Computed values

Compound & Space group & Case & Method & V/N [Å^3/atom] & expt. \\
\hline
TaNbAsN & No. 7 & - & r2SCAN & 16.4 & - \\
NbRh3 & Pm-3m & -1% biaxial strain in the (111) plane & r2SCAN+SOC & 14.2 & unstrained NbRh3 (Pm-3m): volume 14.43 Å³/atom (diffraction) \\
YScCSe & P-6m2 & - & PET-OMAD-S (machine-learned potential) & 17.7 & - \\
B19 TiPt & - & - & SG4 & 15.1 & TiPt (Pm-3m): volume 16.26 Å³/atom (diffraction) \\
D03 Fe3Ga & Fm-3m & - & LDA & 10.9 & Fe3Ga (Pm-3m): volume 12.45 Å³/atom (diffraction) \\
V2InC & P63/mmc & - & r2SCAN & 13.2 & - \\
HgCd4SeTe4 & R3m & -0.75% biaxial strain in the (0001) plane & LDA & 32.1 & - \\
Au2HgSnTe4 & I-42m & - & optB88-vdW & 34.4 & - \\